Computed values

When trigonal K2GeF6 ([0001] axis strained uniaxially by +0.75%) is calculated with LDA, the average volume per atom is 12.9 Å3/atom. In experiments on unstrained K2GeF6 (P-3m1), the volume is 14.13 Å³/atom (diffraction).